First-principles data

## In₄N₃P [P4̄3m]
DFT (r2SCAN) results
remark: without LO-TO splitting
maximum zone-center phonon frequency (no LO-TO splitting): 500 1/cm

## Cd3HgZn2Te6 [P3m1], at 0.5 GPa
PET-OMat-S (machine-learned potential) results
remark: without LO-TO splitting
maximum zone-center phonon frequency (no LO-TO splitting): 178 1/cm

## ZrMnF₆ [R3̄]
PET-OMat-S (machine-learned potential) results
remark: without LO-TO splitting
maximum zone-center phonon frequency (no LO-TO splitting): 618 1/cm

## Pb3ZnSe2Te2 [R3m]
PET-MAD-S 1.6 (machine-learned potential) results
remark: without LO-TO splitting
maximum zone-center phonon frequency (no LO-TO splitting): 152 1/cm

## ordered InAs₀.₄Sb₀.₆ [R3m], (112̄0) plane strained biaxially by +1.5%
PET-OMAD-S (machine-learned potential) results
remark: without LO-TO splitting
maximum zone-center phonon frequency (no LO-TO splitting): 201 1/cm

## C40 CrSi₂, +4.5% uniaxial deformation along [112̄0]
MACE-MPA-0 (machine-learned potential) results
remark: without LO-TO splitting
maximum zone-center phonon frequency (no LO-TO splitting): 421 1/cm
lab value: unstrained CrSi2 (P6422): highest zone-centre phonon = 456 cm⁻¹ (single crystal, 295 K, circularly polarised Raman)

## CuAlTe2 [I-42d]
PBEsol+D3 results
remark: without LO-TO splitting
maximum zone-center phonon frequency (no LO-TO splitting): 334 1/cm

## RuMn₂Ti₂ [R3̄m]
DFT (r2SCAN) results
remark: doubtful; without LO-TO splitting
maximum zone-center phonon frequency (no LO-TO splitting): 268 1/cm

## Ga₂MgGe [P4/mmm]
DFT (r2SCAN) results
remark: doubtful: it relaxed to a cell whose proportions differ from the given one's by over 8%; without LO-TO splitting
maximum zone-center phonon frequency (no LO-TO splitting): 239 1/cm

## Ga5In3Sb8 [P3m1]
DFT-PBEsol results
remark: without LO-TO splitting
maximum zone-center phonon frequency (no LO-TO splitting): 211 1/cm

## SiO2 [I-42d], +1% uniaxial strain along [110]
DFT-PBEsol results
remark: without LO-TO splitting
maximum zone-center phonon frequency (no LO-TO splitting): 1106 1/cm
lab value: unstrained SiO2 (rutile (stishovite), P42/mnm): highest zone-centre phonon = 967 cm⁻¹ (Raman scattering)

## Zr4N2AsSb [P-6m2]
DFT-PBEsol results
remark: without LO-TO splitting
maximum zone-center phonon frequency (no LO-TO splitting): 487 1/cm

## PdB [Cmcm]
hybrid DFT (HSE06) results
remark: without LO-TO splitting
maximum zone-center phonon frequency (no LO-TO splitting): 870 1/cm

## LaOBr [P4/nmm]
DFT (r2SCAN) results
remark: without LO-TO splitting
maximum zone-center phonon frequency (no LO-TO splitting): 455 1/cm

## LaSrO₄ [Cm], (100) plane strained biaxially by +0.75%
DFT (r2SCAN) results
remark: without LO-TO splitting
maximum zone-center phonon frequency (no LO-TO splitting): 1025 1/cm

## ordered AlP₀.₂₅As₀.₇₅ [P4̄m2]
GFN1-xTB (tight binding) results
remark: without LO-TO splitting
maximum zone-center phonon frequency (no LO-TO splitting): 408 1/cm

## ordered In₀.₈Ga₀.₂N [I4̄]
DFT (r2SCAN) results
remark: without LO-TO splitting
maximum zone-center phonon frequency (no LO-TO splitting): 614 1/cm

## chalcopyrite ZnSiP₂
DFT-PBEsol results
remark: without LO-TO splitting
maximum zone-center phonon frequency (no LO-TO splitting): 483 1/cm
lab value: highest zone-centre phonon = 494 cm⁻¹ (optical phonon spectroscopy)

## Zn4SeSPo2 [I-4], +3% uniaxial strain along [110]
HSEsol results
remark: without LO-TO splitting
maximum zone-center phonon frequency (no LO-TO splitting): 286 1/cm

## Ta₂C [P3̄1m]
PET-OMAD-S (machine-learned potential) results
remark: without LO-TO splitting
maximum zone-center phonon frequency (no LO-TO splitting): 688 1/cm

## Na2Ge2O5 [C2/m]
DFT (r2SCAN) results
remark: without LO-TO splitting
maximum zone-center phonon frequency (no LO-TO splitting): 885 1/cm

## SbNO [Cc]
PET-OMat-S (machine-learned potential) results
remark: without LO-TO splitting
maximum zone-center phonon frequency (no LO-TO splitting): 813 1/cm

## AlMn₂Mo [Fm3̄m], (001) plane strained biaxially by -4.5%
vdW-DF2 results
remark: without LO-TO splitting
maximum zone-center phonon frequency (no LO-TO splitting): 357 1/cm

## Sn₂PtPdS₈ [P1̄]
PET-MAD-S 1.6+D3(BJ) (machine-learned potential) results
remark: without LO-TO splitting
maximum zone-center phonon frequency (no LO-TO splitting): 340 1/cm